Simulation summary

Compound	Symmetry	Case	Functional	Remark	Formation energy [eV/atom]	experimental value
Hg2Mg3Te5	R3m	-	WC	-	-0.55	-
LaPt2Ga2	P4/nmm	-	SCAN	doubtful: it includes the strain energy of another functional's geometry	-1.18	-
Sb3Te4	P63/m	-	PBEsol	-	0.05	-
Ba2IrZnSe6	Fm-3m	-	WC	-	-0.76	-
Li2MgI4	Cmmm	-	PET-OMat-S (machine-learned potential)	-	-1.25	-
CaCr2O5	P21/m	-	HSE06	not the ground state; doubtful: it includes the strain energy of another functional's geometry	-2.15	-
Rh7Ag	Fm-3m	-	LDA+SOC	-	0.16	-
Ga6O	R-3m	-	HSE06	-	-0.34	-
CdHg2ZnO4	Cmmm	-	LDA	-	-1.19	-
UNi4Al	F-43m	-	rMS-RPBEl	-	-0.31	-
Ti2FeCo	P4/mmm	-	SCAN	doubtful: it includes the strain energy of another functional's geometry	-0.42	-
Ga4NP3	P3m1	-	LDA	doubtful: it includes the strain energy of another functional's geometry	-0.35	-
anti-K2NiF4-type Sr4Sb2O	-	-	PBEsol	-	-1.62	-
Nb2Sn3Ge	Fdd2	-	PET-MAD-S 1.6 (machine-learned potential)	-	-0.10	-
Ga8N3As4Sb	P3m1	-	TM	doubtful: it includes the strain energy of another functional's geometry	-0.02	-
CaZrSeO6	P312	-	BEEF-vdW	-	-2.10	-
Hf2W7	P-3m1	-	optPBE-vdW	-	0.00	-
In2Ga2PAs3	F-43m	-	PBEsol	-	-0.23	-
TaPt2Pd	Pmmn	-	LAK	doubtful: it includes the strain energy of another functional's geometry	-0.67	-
Na3LiGa4C4	P-6m2	-	PET-OMAD-S (machine-learned potential)	-	0.35	-
AcAgSO6	P312	-	MACE-MPA-0 (machine-learned potential)	-	-1.49	-
ZnTiO3	R-3	ordered, space group R-3, 38% unlike pairs	HSE06	-	-2.54	-
Na2YScTe4	P2/m	-	MACE-MPA-0 (machine-learned potential)	-	-1.28	-
In5Sn2	C2/m	-	SG4	doubtful: it includes the strain energy of another functional's geometry	-0.03	-
Rh3Mg2In	P4/mmm	-	SevenNet-0 (machine-learned potential)	-	-0.53	-
As2Ga2S3Te3	R3m	-	rev-vdW-DF2	-	-0.25	-
MgCuSSe	R3m	-	vdW-DF-cx	doubtful: it includes the strain energy of another functional's geometry	-0.68	-
SrNiPdSi	R3m	-	HSE06	doubtful: it includes the strain energy of another functional's geometry	-0.63	-
Li2GeTe3	P1	-	MACE-MPA-0 (machine-learned potential)	-	-0.50	-
PuMg2	Fd-3m	-	PET-OMat-S (machine-learned potential)	-	0.08	-
Heusler TiCo2Al	Fm-3m	-	LDA	doubtful: it includes the strain energy of another functional's geometry	-0.67	formation enthalpy -220 kJ/mol (powder, 298 K, high-temperature direct synthesis calorimetry)
Fe2CoSn	F-43m	-	MS1	doubtful: it includes the strain energy of another functional's geometry	-0.08	-